formula & space group & system & method & result & experimental value \\
\hline
CsK2Cl3 & P-3m1 & - & DFT-HSE06 & lattice constant a 4.641 Å; lattice parameter c 11.44 Å; density ρ 2.471 g/cc; mean distance to the closest neighbouring atom 3.251 Å & - \\
TlNiAlF6 & P312 & (0001) in-plane biaxial strain of +1.2% & DFT-HSE06 & lattice constant a 5.223 Å; lattice parameter c 6.089 Å; density ρ 4.665 g/cc; mean distance to the closest neighbouring atom 1.961 Å; shortest center-to-vertex distance in the F coordination polyhedron 1.826 Å; distance from fluorine to the furthest atom in its first coordination sphere 2.031 Å & - \\
Sr5PbTe6 & P-31m & - & DFT-r2SCAN & lattice constant a 8.064 Å; lattice parameter c 8.056 Å; density ρ 5.163 g/cc; mean distance to the closest neighbouring atom 3.352 Å & - \\
Nb6Cr5Ni & Immm & under uniaxial strain of -2.4% in the [001] direction & DFT-r2SCAN & lattice constant a 4.438 Å; lattice constant b 6.187 Å; lattice parameter c 12.73 Å; density ρ 8.325 g/cc; mean distance to the closest neighbouring atom 2.614 Å; shortest center-to-vertex distance in the Ni coordination polyhedron 2.657 Å & - \\
FeCoNi14 & Amm2 & - & DFT-r2SCAN & lattice constant a 8.074 Å; lattice constant b 4.925 Å; lattice parameter c 8.553 Å; density ρ 9.143 g/cc; mean distance to the closest neighbouring atom 2.455 Å & - \\
TiSiGe & Fdd2 & under uniaxial strain of +2% in the [100] direction & DFT-r2SCAN & lattice constant a 5.009 Å; lattice constant b 8.595 Å; lattice parameter c 8.425 Å; density ρ 5.441 g/cc; mean distance to the closest neighbouring atom 2.581 Å; shortest center-to-vertex distance in the Si coordination polyhedron 2.580 Å & - \\
CdO & P63mc & at 16 GPa & DFT-PBEsol & lattice constant a 3.693 Å; lattice parameter c 9.080 Å; density ρ 7.952 g/cc; mean distance to the closest neighbouring atom 2.133 Å; shortest center-to-vertex distance in the Cd coordination polyhedron 2.132 Å; volume change -17.84 % & CdO (Fm-3m) at ambient pressure: density 8.15 g/cm³ (293 K, crystalline) \\
CB4Cl6O & R3m & - & HSE06+D3 & lattice constant a 11.21 Å; lattice parameter c 7.607 Å; density ρ 1.707 g/cc; mean distance to the closest neighbouring atom 1.613 Å & a = 11.15, c = 7.586 Å (292 K, diffraction) \\
CrB-type YGe & Cmcm & - & DFT-r2SCAN & lattice constant a 4.285 Å; lattice constant b 10.73 Å; lattice parameter c 3.954 Å; density ρ 5.901 g/cc; mean distance to the closest neighbouring atom 2.828 Å; shortest Y nearest-neighbor distance 2.971 Å & a = 4.262, b = 10.694, c = 3.941 Å (powder, diffraction, on the paper's own axes) \\
Rb2PbTe2 & Ibam & - & DFT-HSE06 & lattice constant a 8.481 Å; lattice constant b 14.71 Å; lattice parameter c 7.663 Å; density ρ 4.401 g/cc; mean distance to the closest neighbouring atom 3.356 Å; shortest center-to-vertex distance in the Te coordination polyhedron 3.149 Å & - \\
CrF6 (chromium(VI) fluoride) & R-3 & pressurized to 4 GPa & r2SCAN+rVV10 & lattice constant a 4.509 Å; lattice parameter c 12.42 Å; density ρ 3.780 g/cc; mean distance to the closest neighbouring atom 1.734 Å; shortest center-to-vertex distance in the Cr coordination polyhedron 1.734 Å; distance from chromium to the furthest atom in its first coordination sphere 1.734 Å & - \\
La2YIn3S6 & C2/m & - & DFT-HSE06 & lattice constant a 7.205 Å; lattice constant b 12.47 Å; lattice parameter c 7.835 Å; density ρ 4.478 g/cc; mean distance to the closest neighbouring atom 2.893 Å; lattice angle β of the conventional cell 107.8 deg & - \\
MoSnS2Se2 & R3m & pressurized to 3 GPa & r2SCAN+D3(BJ) & lattice constant a 3.425 Å; lattice parameter c 35.75 Å; density ρ 5.992 g/cc; mean distance to the closest neighbouring atom 2.532 Å; average distance from the Mo site to its 6 nearest neighbors 2.506 Å & - \\
C7BrF4N & Pna21 & - & HSE06+D3 & lattice constant a 14.98 Å; lattice constant b 8.260 Å; lattice parameter c 6.131 Å; density ρ 2.223 g/cc; mean distance to the closest neighbouring atom 1.352 Å; shortest center-to-vertex distance in the Br coordination polyhedron 1.856 Å & a = 14.674, b = 8.28, c = 6.137 Å (180 K, X-ray diffraction, on the paper's own axes) \\
Sn2Ge5Te7 & R-3m & - & DFT-r2SCAN & lattice constant a 4.298 Å; lattice parameter c 73.96 Å; density ρ 6.290 g/cc; mean distance to the closest neighbouring atom 3.022 Å & - \\
AlInBi4Se8 & P2/m & under uniaxial strain of -1% in the [100] direction & DFT-r2SCAN & lattice constant a 7.497 Å; lattice constant b 3.858 Å; lattice parameter c 13.34 Å; density ρ 6.931 g/cc; mean distance to the closest neighbouring atom 2.709 Å; shortest center-to-vertex distance in the In coordination polyhedron 2.739 Å & - \\
Ca2Co2N3 & C2/m & - & DFT-PBEsol & lattice constant a 9.872 Å; lattice constant b 3.313 Å; lattice parameter c 5.469 Å; density ρ 4.673 g/cc; mean distance to the closest neighbouring atom 2.008 Å; lattice angle β of the conventional cell 107.5 deg & - \\
GaAlS3 & Cmc21 & (010) in-plane biaxial strain of -2.25% & HSE06+D3 & lattice constant a 3.510 Å; lattice constant b 19.00 Å; lattice parameter c 5.725 Å; density ρ 3.355 g/cc; mean distance to the closest neighbouring atom 2.252 Å; shortest center-to-vertex distance in the Al coordination polyhedron 2.329 Å & - \\
C2HCl5 & P21/c & - & HSE06+D3 & lattice constant a 6.673 Å; lattice constant b 11.71 Å; lattice parameter c 9.656 Å; density ρ 1.886 g/cc; mean distance to the closest neighbouring atom 1.564 Å; lattice angle β of the conventional cell 109.2 deg & b = 11.367 Å (single crystal, 85 K, single-crystal X-ray diffraction, on the paper's own axes) \\
Ag3InAl2Se6 & I-4 & - & DFT-r2SCAN & lattice constant a 6.047 Å; lattice parameter c 33.75 Å; density ρ 5.201 g/cc; mean distance to the closest neighbouring atom 2.480 Å; shortest center-to-vertex distance in the In coordination polyhedron 2.601 Å; distance from indium to the furthest atom in its first coordination sphere 2.602 Å & - \\
In2Ga3As2Sb3 & R3m & - & DFT-r2SCAN & lattice constant a 4.331 Å; lattice parameter c 53.20 Å; density ρ 5.498 g/cc; mean distance to the closest neighbouring atom 2.611 Å; shortest center-to-vertex distance in the In coordination polyhedron 2.651 Å; distance from indium to the furthest atom in its first coordination sphere 2.819 Å & - \\
Cs2AlF6 & P-3m1 & pressurized to 15 GPa & DFT-PBEsol & lattice constant a 5.554 Å; lattice parameter c 4.387 Å; density ρ 5.763 g/cc; mean distance to the closest neighbouring atom 2.000 Å; average distance from the Cs site to its 12 nearest neighbors 2.792 Å & - \\
Cu4ScInAl2S4Se4 & C2 & +2% biaxial strain in the (100) plane & DFT-r2SCAN & lattice constant a 7.719 Å; lattice constant b 11.37 Å; lattice parameter c 7.911 Å; density ρ 4.362 g/cc; mean distance to the closest neighbouring atom 2.353 Å; shortest center-to-vertex distance in the Al coordination polyhedron 2.296 Å & - \\
In2Ga4TeS3Se2 & Cm & - & HSE06+D3 & lattice constant a 17.12 Å; lattice constant b 3.809 Å; lattice parameter c 10.10 Å; density ρ 4.666 g/cc; mean distance to the closest neighbouring atom 2.445 Å; lattice angle β of the conventional cell 105.8 deg & - \\